DFT results

- hexagonal GaN: LDA C33 404.2 GPa, C44 93.47 GPa, ν_H 0.267, Vickers hardness predicted by an empirical model 16.58 GPa, isotropic aggregate V_P 7.447 km s⁻¹, polycrystalline transverse sound velocity 4.201 km s⁻¹ [experiment: C33 = 398 GPa (wurtzite, single crystal, bulk), C44 = 105 GPa (wurtzite), Poisson's ratio = 0.255 (isotropic average of measured elastic constants), microindentation hardness = 12 GPa (300 K), longitudinal speed of sound = 7.799 km/s (single crystal, average of measured single-crystal elastic constants), transverse speed of sound = 4.44 km/s (from the single-crystal elastic constants)]
- In₂GaAl₂P₅ in R3m, uniaxially strained by +3.6% along [1-100], zero transverse strain: r²SCAN (remark: without LO-TO splitting) ω_max(Γ) 448 cm^-1
- AgTe in F-43m: PET-OMat-S (machine-learned potential) formation energy per atom 0.04 eV/atom
- FeTaO₂Se₂ in P2/m, under uniaxial strain of +0.75% in the [001] direction: PET-OMat-S (machine-learned potential) energy relative to the unstrained structure 0.235 meV atom⁻¹, uniaxial stress (+ tensile, − compressive) 0.657 GPa
- Mo₂S₃Se, sheet: PBEsol a 3.170 Å, b-axis length 5.484 Å, mean distance to the closest neighbouring atom 2.408 Å, geometric thickness (center to center of the outermost atoms) 3.269 Å
- beta-CsPbI₃, +1% isotropic strain within the (001) plane: PBE lattice strain perpendicular to the (001) planes -0.473 %
- Mg₃ZnSe₄ in R-3m: PBEsol wavenumber of the lowest-lying optical phonon at the Brillouin zone centre (negative if imaginary) 52.19 cm^-1
- Pb₂In in I4/mmm: PBE volume per atom 31.0 A^3/atom